DFT results

the study of a defect (r2SCAN, along one configuration coordinate) run on ordered Cd0.5Zn0.5SiP2 [I-4], Cr_Si defect finished: defect emission linewidth (FWHM) at T = 300 K = 0.27 eV, Huang-Rhys factor of the defect = 7.6
r2SCAN, against HSE06's band edges run on Ca2Ge7O16 [P-4b2], Cu_Ca defect finished: defect donor level below the conduction band edge = 4.18 eV, acceptor level above the VBM = 3.60 eV, ionization energy of the deepest defect level, measured from the nearer band edge = 1.46 eV
r2SCANh run on Zn16Si8O31S [P1] finished: density = 4.65 g/cc, energy relative to competing phases = 53 meV/atom
r2SCAN+rVV10 run on otavite (cadmium carbonate) [R-3c] finished: theoretical band gap = 3.47 eV
DFT (r2SCAN) run on Lu8FeGe3O20 [P1] finished: largest local moment = 2.87 μ_B, μ_0M = 0.00 T, energy by which FM order is favored over the best competing order = -3 meV per magnetic atom
DFT (r2SCAN) run on Zr3NbC2N2 [R-3m] finished: density = 7.12 g/cc, energy relative to competing phases = 135 meV/atom, energy of cohesion = 7.32 eV atom⁻¹, Fermi-level density of states = 0.27 per eV per atom
DFT (r2SCAN) run on MgCu2-type ZrW2 finished: modulus of rigidity = 92 GPa, elastic modulus = 243 GPa
DFT (r2SCAN) run on Ti3O [P312] finished: cell volume per atom = 13.5 Å^3/atom [experimental value: Ti3O (P-31c): volume = 13.72 Å³/atom (diffraction)]
r2SCAN+rVV10 run on GdCl2 (gadolinium dichloride) [P63/mmc] finished: formation energy = -2.43 eV atom⁻¹
DFT (r2SCAN) run on Zr2CdIn3 [Cmmm] finished: bulk modulus K = 92 GPa
r2SCAN+rVV10 run on AgSn3Te4 [P2/c] finished: modulus of rigidity = 20 GPa, elastic modulus = 54 GPa
DFT (r2SCAN) run on (100)-oriented Nb7Ga24Bi surface [P4/mmm] finished: surface energy σ = 0.85 J/m2
DFT (r2SCAN) run on Nb2Pt [P42/mnm], (100) surface finished: surface energy σ = 2.58 J/m2
DFT (r2SCAN) run on ordered Hf0.5Zr1.5N [P-3m1] (remark: the magnetic order is undecided) finished: magnetization M = 0.13 Bohr magnetons per atom
DFT (r2SCAN) run on SrPd2Zn4 [P42/mnm] finished: magnetization M = 0.00 Bohr magnetons per atom
DFT (r2SCAN) run on cobalt metasilicate orthopyroxene, neutral v_O defect, O-rich finished: E_form = 5.13 eV
r2SCAN+rVV10 run on BaSiSe3 [C2/m] finished: magnetization M = 0.00 Bohr magnetons per atom
r2SCAN+rVV10 run on (111)-oriented Sr2Pd2Sb surface [C2/c] finished: surface energy σ = 0.98 J/m2
DFT (r2SCAN) run on (011)-oriented Zr2PtSi2 surface [Immm] finished: surface energy σ = 1.96 J/m2
r2SCAN+rVV10 run on ZnWN2 [P63mc], (10-15) surface finished: surface energy σ = 2.65 J/m2
DFT (r2SCAN) run on ScZn2Ge [P4/mmm] finished: bulk modulus K = 91 GPa
DFT (r2SCAN) run on (100)-oriented Ca3NCl3 surface [I4132] finished: ionization energy = 4.60 eV
r2SCAN+rVV10 run on SnSe2 (tin(IV) selenide) [I4/mcm] finished: modulus of rigidity = 21 GPa, elastic modulus = 55 GPa
the study of adsorption in BEEF-vdW (on RPBE's structures) run on (10-10)-oriented Nb3Se4 surface [P63/m], slab: large finished: BEEF-vdW ensemble uncertainty in the H adsorption energy = 0.09 eV, BEEF-vdW ensemble uncertainty in the Cl adsorption energy = 0.13 eV, spread of the difference between the H* and Cl* binding energies across the BEEF-vdW ensemble = 0.09 eV